Simulation summary

Task: estimate the PBEsol result for FeRhAl2 (Fm-3m).
Answer: bulk modulus K 201 GPa

Q: What does SevenNet-0 (machine-learned potential) give for Pb6OSe5 (C2/m)?
A: The bulk modulus K is 26 GPa.

When SnSe (Pnma) is measured, the bulk modulus is 31 GPa (isothermal).
Q: What does PET-OMat-S (machine-learned potential) give for SnSe (P42/mmc)?
A: The bulk modulus K is 32 GPa.

Task: estimate the SevenNet-0 (machine-learned potential) result for 2H-copper indium oxide.
Answer: bulk modulus K 127 GPa

Q: What does SevenNet-0 (machine-learned potential) give for hexagonal LiRuN (P6₃mc, hexagonal)?
A: The bulk modulus K is 46 GPa.

Q: What does PBEsol give for rock-salt yttrium arsenide?
A: The bulk modulus K is 83 GPa.

Q: What does PET-OMat-S (machine-learned potential) give for trigonal TaSnSi (P3₂12, trigonal)?
A: The bulk modulus K is 139 GPa.

Task: estimate the r2SCAN+D4 result for CdI2-type magnesium chloride.
Answer: bulk modulus K 23 GPa

Q: What does PBEsol give for rhombohedral GaAlAsSb (R3m, rhombohedral)?
A: The bulk modulus K is 61 GPa.

Task: estimate the PBEsol result for L12-ordered Fe₃Pt.
Answer: bulk modulus K 181 GPa

Task: estimate the PET-OMat-S (machine-learned potential) result for monoclinic PtIr₃GeSi₃ (Pm, monoclinic).
Answer: bulk modulus K 190 GPa

Q: What does PBEsol give for Mg2CdZnO4 (Pm)?
A: The bulk modulus K is 120 GPa.

Task: estimate the MACE-MPA-0 (machine-learned potential) result for rhombohedral RuTiSi₄ (R-3m, rhombohedral).
Answer: bulk modulus K 108 GPa

Task: estimate the SevenNet-0 (machine-learned potential) result for tetragonal Ca₂Cu₃O₄Cl₂ (I4/mmm, tetragonal).
Answer: bulk modulus K 65 GPa

Task: estimate the PET-OMat-S (machine-learned potential) result for CsCl-type CsAu (Pm-3m).
Answer: bulk modulus K 10 GPa

Measurements on SrTiO3 (Pm-3m) find a bulk modulus of 172 GPa.
Task: estimate the PBEsol result for cubic perovskite strontium titanate (relaxed from Pmmm).
Answer: bulk modulus K 185 GPa

Q: What does PET-OMat-S (machine-learned potential) give for cubic RuPtAgAl (F-43m, cubic)?
A: The bulk modulus K is 176 GPa.

Q: What does PET-OMAD-S (machine-learned potential) give for trigonal Cd₂STe (P3m1, trigonal)?
A: The bulk modulus K is 47 GPa.

Task: estimate the PET-MAD-S 1.6+D3(BJ) (machine-learned potential) result for trigonal HgZnBiI (P3m1, trigonal).
Answer: bulk modulus K 30 GPa

In the lab, AlP (F-43m) shows a bulk modulus of 95 GPa.
Q: What does SevenNet-0 (machine-learned potential) give for 2H-aluminum phosphide?
A: The bulk modulus K is 86 GPa.

Q: What does PBEsol give for YLuO3 (P3m1)?
A: The bulk modulus K is 160 GPa.

Experiment gives Pd3Fe (atomically ordered cubic (Cu3Au type), Pm-3m) a bulk modulus of 183 GPa (high-pressure powder neutron diffraction).
Q: What does PBEsol give for cubic Pd₃Fe (Pm-3m, cubic) (same cell size and shape as Ni₃Fe)?
A: The bulk modulus K is 682 GPa.

Task: estimate the rigid-ion Morse (force field) result for monoclinic MgZn₄O₅ (C2/m, monoclinic).
Answer: bulk modulus K 186 GPa

Task: estimate the MACE-MPA-0 (machine-learned potential) result for orthorhombic MnZn₂Te₃ (Imm2, orthorhombic) (remark: not the ground state).
Answer: bulk modulus K 41 GPa